Computed values

Formula	Space group	experiment	Method	Bulk modulus B$_0$ [GPa]
zinc cobalt manganese nitride (Zn$_2$CoMn$_9$N$_{12}$)	P3m1	-	r2SCAN	159
AlScMg$_{12}$Li$_2$O$_{16}$	P4/mmm	-	r2SCAN+rVV10	162
orthorhombic VInO$_4$	-	bulk modulus 69 GPa (powder, synchrotron X-ray diffraction in a diamond-anvil cell)	r2SCAN+U	87
HfTaC2	R-3m	-	r2SCAN	294
lithium gallium silicide (LiGa$_6$Si)	Cmc2$_1$	-	r2SCAN+rVV10	60
calcium bismuth oxide (Ca$_4$Bi$_6$O$_{13}$)	Amm2	-	r2SCAN	64
pyrite-type CuS$_2$	-	bulk modulus 99 GPa (powder, synchrotron X-ray diffraction in a diamond anvil cell to 29.6 GPa)	r2SCAN	87
WSrSiN$_4$	P6$_3$	-	r2SCAN	86